Simulation summary

Calculations on orthorhombic Ga2In3BAsSb5 (Pmm2, no. 25) with PET-OMAD-S (machine-learned potential) yield an atomic volume of 28 Å3/atom. Calculations on monoclinic Ti2Pt2CoCu3 (Pm, no. 6) with EAM (force field) yield an atomic volume of 14 Å3/atom. Calculations on hexagonal YMnC2 (P63/mmc, no. 194) with PBEsol yield an atomic volume of 11 Å3/atom. Calculations on monoclinic Zn2SbPI2 (Pm, no. 6) with LDA yield an atomic volume of 28 Å3/atom. With HSE06, we obtain for Sc2InN3 (I4/mmm) an atomic volume of 12 Å3/atom. With LDA, we obtain for ZrMnZn3Cu (R3m) an atomic volume of 14 Å3/atom. Calculations on orthorhombic Co3Si (Cmcm, no. 63) with PET-OMat-S (machine-learned potential) yield an atomic volume of 11 Å3/atom. With r2SCAN, we obtain for monoclinic Ba2SrCaSe3S (Pm, no. 6) an atomic volume of 32 Å3/atom. Calculations on cubic strontium hexafluorozirconate (Fm-3m, no. 225) with PBEsol yield an atomic volume of 22 Å3/atom. Calculations on plumboselite (Pb3SeO5) with r2SCAN+rVV10 yield an atomic volume of 18 Å3/atom. In experiments on it, the volume is 18.11 Å³/atom (diffraction). With r2SCAN+D4, we obtain for rock-salt CaTe (Fm-3m) an atomic volume of 32 Å3/atom. In experiments on it, the volume is 31.93 Å³/atom (diffraction). With r2SCAN, we obtain for CaCu2Zn2 (I4/mmm) an atomic volume of 17 Å3/atom. Calculations on Sc2NiAl4Ge2 (I4/mmm) with PBEsol yield an atomic volume of 17 Å3/atom. Calculations on monoclinic Zr3TiCo2Ni2Ge4 (Pm, no. 6) with r2SCAN+rVV10 yield an atomic volume of 15 Å3/atom. With r2SCAN+D3(BJ)-ATM, we obtain for monoclinic ZrIBr (Cm, no. 8) an atomic volume of 30 Å3/atom. With r2SCAN, we obtain for orthorhombic Hf3TiV2Si4Ge2 (Pmm2, no. 25) an atomic volume of 16 Å3/atom. Calculations on monoclinic K2HOCl (P21/m, no. 11) with r2SCAN yield an atomic volume of 21 Å3/atom. With PET-MAD-S 1.6 (machine-learned potential), we obtain for AgInS2 (Pna21) an atomic volume of 25 Å3/atom. Experimentally, it has a volume of 24.22 Å³/atom (diffraction). With mBEEF, we obtain for rhombohedral Cs4SSe (R-3m, no. 166) an atomic volume of 49 Å3/atom. Calculations on triclinic CsVSSe2 (P-1, no. 2) with HSE06 yield an atomic volume of 31 Å3/atom. With r2SCAN+D3(BJ), we obtain for H8N2IBr (P4mm) an atomic volume of 12 Å3/atom. With PBEsol, we obtain for monoclinic YLu3Zn4P4O4 (Pm, no. 6) an atomic volume of 16 Å3/atom. Calculations on Co3AuN (Pm-3m) with LDA yield an atomic volume of 11 Å3/atom. With r2SCAN, we obtain for NbV2W9 (Immm) an atomic volume of 16 Å3/atom.